DFT results

1. cubic caesium lithium molybdate: r²SCAN volume 22.3 Å³ per atom
2. sodium hexafluorotantalate (Fm-3m): r²SCAN computed least direct gap 7.15 eV
3. La3MgAlS7 (P63): HSE net magnetic moment 0.00 μB per atom
4. Th2GeP2 (P4/nmm): r²SCAN volume 24.7 Å³ per atom
5. Li3Hg (I4/mmm): r²SCAN formation energy -0.27 eV per atom
6. calcium dioxide (Immm): r²SCAN electronic permittivity by r2SCAN 3.06
7. LiTiTe2 (P-3m1): GGA-PBE largest atomic moment 0.77 μB, magnetisation 0.11 T, size of the spin polarisation at Fermi level 32 %, lead of parallel spins over the best other order 3 meV per magnetic atom
8. K2LiYF6 (Fm-3m): r²SCAN density 3.25 g/cm³, energy above competing phases 56 meV/atom, cohesive energy 4.86 eV/atom
9. CsMnFeTe3 (C2221): r2SCAN+rVV10 formation energy -0.60 eV per atom
10. ScNbGe (Pnma): r²SCAN density 6.18 g/cm³, energy above competing phases 80 meV/atom, cohesive energy 5.42 eV/atom, states at Fermi level 0.62 per eV per atom
11. EuCoGa5 (P4/mmm): r²SCAN largest atomic moment 6.63 μB, magnetisation 0.00 T, size of the spin polarisation at Fermi level 0.0 %, lead of parallel spins over the best other order -55 meV per magnetic atom
12. LiGaB2O5 (P1): r²SCAN density 2.56 g/cm³, energy above competing phases 118 meV/atom, cohesive energy 5.78 eV/atom
13. tellurium(VI) oxide (R-3c): r2SCAN+rVV10 density 6.42 g/cm³, energy above competing phases -75 meV/atom, cohesive energy 3.78 eV/atom [experimental value: density 5.07 g/cm³]
14. TaBe2 (Fd-3m): r²SCAN formation energy -0.22 eV per atom
15. βII-lithium cobalt orthosilicate: GGA-PBE density 3.29 g/cm³, energy above competing phases 57 meV/atom, cohesive energy 5.23 eV/atom
16. ZrIr2 (Fd-3m): GGA-PBE formation energy -0.69 eV per atom
17. MnGeTeO6 (P42nm): r²SCAN largest atomic moment 3.95 μB, magnetisation 0.00 T, size of the spin polarisation at Fermi level 0.0 %, lead of parallel spins over the best other order -18 meV per magnetic atom
18. Li3GdSb2 (P-3m1): r²SCAN shear modulus 35.7 GPa, Young's modulus 85 GPa
19. Zr3Ir2Al (Fd-3m): PBEsol, at 300 K with vibrations volume at 300 K with vibrations by PBEsol 18.03 Å³ per atom
20. MnSeO3 (Pnma): r²SCAN largest atomic moment 4.21 μB, magnetisation 0.00 T, lead of parallel spins over the best other order -26 meV per magnetic atom [experimental value: ordered moment 4.64 μB (for Mn, 2.6 K, neutron powder diffraction)]
21. NiAs-type titanium monoantimonide, u: 6.0, double counting: fixed, kelvin: 600: PBEsol+DMFT at 600 K with U = 6 eV and a fixed double counting, paramagnetic paramagnet's gap by DMFT 0.0 eV, mass enhancement by DMFT 1.5, electronic heat capacity coefficient γ by DMFT, per formula unit 7.3 mJ/(mol K²), paramagnet's largest lasting local moment along one axis by DMFT 0.3 μB, largest instantaneous local moment along one axis by DMFT 1.68 μB
22. CaAuCd (P-62m): r²SCAN volume 23.6 Å³ per atom
23. V3O5F (Pmn21): GGA-PBE largest atomic moment 1.08 μB, magnetisation 0.50 T, size of the spin polarisation at Fermi level 100 %, lead of parallel spins over the best other order 36 meV per magnetic atom
24. caesium lead triiodide (R-3): r²SCAN electronic permittivity by r2SCAN 3.95